Compound & Space group & System & Method & Remark & Result & experimental value \\
\hline
YC$_3$O$_6$H$_3$ & R3m & - & MVS & - & theoretical widest gap near the Fermi level 4.804 eV; theoretical gap between filled and empty levels 4.804 eV & - \\
RbYS2 & R-3m & Ba substituting for Rb, 1 in 7 & WC & - & theoretical widest gap near the Fermi level 2.086 eV; theoretical gap between filled and empty levels 0.000 eV & RbYS2 (R-3m): band gap 4.04 eV (doped, band edge in photoluminescence excitation) \\
CaAsSe$_3$ & P1 & - & PBEsol & - & energy of formation -0.8 eV per atom & - \\
ordered In$_{0.75}$Ga$_{0.25}$P$_{0.25}$As$_{0.75}$ & P1 & C at the As position (next to 4 In), substituted fraction x = 1/12 & r²SCAN & - & lattice constant a 4.143 Å; lattice constant b 7.217 Å; lattice constant c 7.199 Å; mean distance from the doped site to its 4 nearest neighbours 2.203 Å; change in volume per atom -3.418 % & - \\
Pd$_4$Ni(101) surface & I4/mmm & film thickness 8.1 Å & r²SCAN & - & surface energy 1.8 J/m² & - \\
SrYAuSe$_3$(010) surface & P2$_1$/m & film thickness 10.2 Å & optB88-vdW & - & ionization potential 5.5 eV & - \\
BaSrCaPbSe$_4$ & P2/m & - & mBJ & doubtful & mean electron mass 0.53 electron masses & - \\
Mg$_5$Zn & R32 & - & HSE06 & - & density of states within about 0.2 eV of the Fermi level 0.299 states/eV per atom & - \\
Au$_5$AgSb & P4/mmm & neutral Ag monovacancy, supercell of 28 atoms & r²SCAN & - & density of states within about 0.4 eV of the Fermi level 0.356 states/eV per atom & - \\
ordered Cs$_{0.25}$Rb$_{0.75}$MgP & I4mm & - & LDA & doubtful: the result may owe much to the strain of another method's geometry & mean electron mass 0.16 electron masses & - \\
PtTe & R-3m & Al at the Pt position, substituted fraction x = 1/14 & r2SCAN+D3(BJ) & - & lattice constant a 3.979 Å; lattice constant c 20.01 Å; mean distance from the doped site to its 6 nearest neighbours 2.684 Å; change in volume per atom 0.250 % & - \\
Fe8Sn & I4/mmm & (101) surface, 12.9 Å film & PBEsol & - & net moment 2.1 μB per atom & - \\
Pd$_2$In$_3$ & P-3m1 & Mo at the In position (11-fold site), substituted fraction x = 1/18 & HSE06 & - & density of states within about 0.4 eV of the Fermi level 0.280 states/eV per atom; spin polarisation near the Fermi level 3.60 %; net spin moment of the cell 3.098 μB; largest spin moment on one atom 2.749 μB & - \\
RhAs$_2$(001) surface & P2$_1$/c & film thickness 11.2 Å & MS2 & - & work function 4.8 eV & - \\
CrRu3 & Pmmn & (001) surface, 13.8 Å film & mBEEF & doubtful: it includes the strain energy of another functional's geometry & surface energy 2.6 J/m² & - \\
ordered PtS$_{0.8}$Se$_{0.6}$Te$_{0.6}$ & P3m1 & - & vdW-DF-cx & - & density of states within about 0.4 eV of the Fermi level 0.292 states/eV per atom & - \\